Simulation summary

Ag7AsS6 (P213)
functional: HSE
formation energy per atom: -0.16 eV per atom
lab value: formation enthalpy = -201.9 kJ/mol (powder, 298 K, EMF with solid electrolyte)